DFT results

1. Sn3Si5 in P-43m, at 2 GPa: GFN1-xTB (tight binding) cell volume per atom 25 Å3/atom
2. monoclinic Pb₄MgS₃Se₂ in Cm, #8: LDA cell volume per atom 25 Å3/atom
3. orthorhombic FePtPdNi intermetallic in Pmmm, #47, +2.4% biaxial strain in the (100) plane: PET-OMat-S (machine-learned potential) cell volume per atom 14 Å3/atom
4. orthorhombic cesium rubidium chloride Cs₃RbCl₄ in Cmmm, #65, +2% uniaxial strain along [010]: PET-OMat-S (machine-learned potential) cell volume per atom 37 Å3/atom
5. rutile TiO₂ in P4₂/mnm, #136: GGA-PBEsol cell volume per atom 10 Å3/atom [experiment: volume = 10.39 Å³/atom (diffraction)]
6. hexagonal tungsten tantalum rhenium sulfide W₂TaReS₈ in P6̄m2, #187: LDA cell volume per atom 17 Å3/atom
7. trigonal ScBP₂ in P3m1, #156: GGA-PBEsol cell volume per atom 16 Å3/atom
8. triclinic AlCu intermetallic in P1̄, #2: CHGNet 0.3.0 (machine-learned potential) cell volume per atom 14 Å3/atom [experiment: AlCu (C2/m): volume = 14.03 Å³/atom (diffraction)]
9. ScIn4GaN6 in C2/m, -1.6% biaxial strain in the (001) plane: MACE-MPA-0 (machine-learned potential) cell volume per atom 12 Å3/atom
10. tetragonal SiTa in I4̄m2, #119: PET-OMat-S (machine-learned potential) cell volume per atom 17 Å3/atom
11. monoclinic tantalum vanadium silicide TaVSi₄ in P2, #3, +2% biaxial strain in the (100) plane: PET-OMAD-S (machine-learned potential) cell volume per atom 14 Å3/atom
12. spinel Y2CdS4 in Fd-3m, at 0.5 GPa: MACE-MPA-0+D3(BJ) (machine-learned potential) cell volume per atom 25 Å3/atom
13. MgCoTi2O6 in R3, +1.2% uniaxial strain along [1-100]: rigid-ion Morse (force field) cell volume per atom 11 Å3/atom
14. tetragonal GeSiO₄ in I4̄, #82, -0.75% biaxial strain in the (110) plane: PET-OMat-S (machine-learned potential) cell volume per atom 16 Å3/atom
15. cubic WRu intermetallic in Fd3̄m, #227: r²SCAN cell volume per atom 15 Å3/atom
16. orthorhombic CoAuCu₂Zn₄ intermetallic in Pmmm, #47: SevenNet-l3i5 (machine-learned potential) cell volume per atom 14 Å3/atom
17. monoclinic hafnium titanium nitride Hf₂Ti₃N₅ in C2/m, #12, -1% biaxial strain in the (001) plane: GGA-PBEsol cell volume per atom 10 Å3/atom
18. hexagonal barium titanium oxide BaTiO₃ in P6₃/mmc, #194: GGA-PBEsol cell volume per atom 14 Å3/atom [experiment: BaTiO3 (R3m): volume = 12.84 Å³/atom (diffraction)]
19. trigonal WNbS₃Te in P3m1, #156, +1.6% biaxial strain in the (0001) plane: PBE+D3(BJ) cell volume per atom 20 Å3/atom
20. hexagonal tungsten nitride WN in P6₃/mmc, #194: GGA-PBEsol cell volume per atom 10 Å3/atom [experiment: WN (P-6m2): volume = 10.23 Å³/atom (diffraction)]
21. trigonal Ge₄SnC₃ in P3m1, #156: GFN1-xTB (tight binding) cell volume per atom 16 Å3/atom
22. MgZn4O5 in R3m, at 5 GPa: MACE-MPA-0+D3(BJ) (machine-learned potential) cell volume per atom 12 Å3/atom
23. tetragonal tungsten chromium oxide WCrO₄ in P4̄2₁m, #113: GGA-PBEsol cell volume per atom 10 Å3/atom
24. orthorhombic tungsten vanadium carbide WVC₂ in Pmm2, #25: GGA-PBEsol cell volume per atom 10 Å3/atom
25. InGaSe2 in P3m1: rev-vdW-DF2 cell volume per atom 27 Å3/atom
26. tetragonal ZrO₂: MACE-MPA-0+D3(BJ) (machine-learned potential) cell volume per atom 12 Å3/atom [experiment: volume = 11.16 Å³/atom (diffraction)]
27. wurtzite CdSe, +0.75% biaxial strain in the (0001) plane: SevenNet-0+D3(BJ) (machine-learned potential) cell volume per atom 29 Å3/atom [experiment: unstrained CdSe (P63mc): volume = 28.05 Å³/atom (diffraction)]
28. hexagonal Eu₆AgIn intermetallic in P6̄m2, #187: GGA-PBEsol cell volume per atom 30 Å3/atom
29. trigonal Cd₈SSe₄Te₃ in P3m1, #156, +0.5% biaxial strain in the (0001) plane: PET-OMAD-S (machine-learned potential) cell volume per atom 30 Å3/atom
30. trigonal MgCdSSe in P3m1, #156: GGA-PBEsol cell volume per atom 25 Å3/atom
31. cubic cesium ruthenium chloride Cs₂RuCl₆ in Fm3̄m, #225, +1.5% uniaxial strain along [001]: CHGNet 0.3.0 (machine-learned potential) cell volume per atom 33 Å3/atom
32. MoMnB4 in Pmmm: GGA-PBE cell volume per atom 8 Å3/atom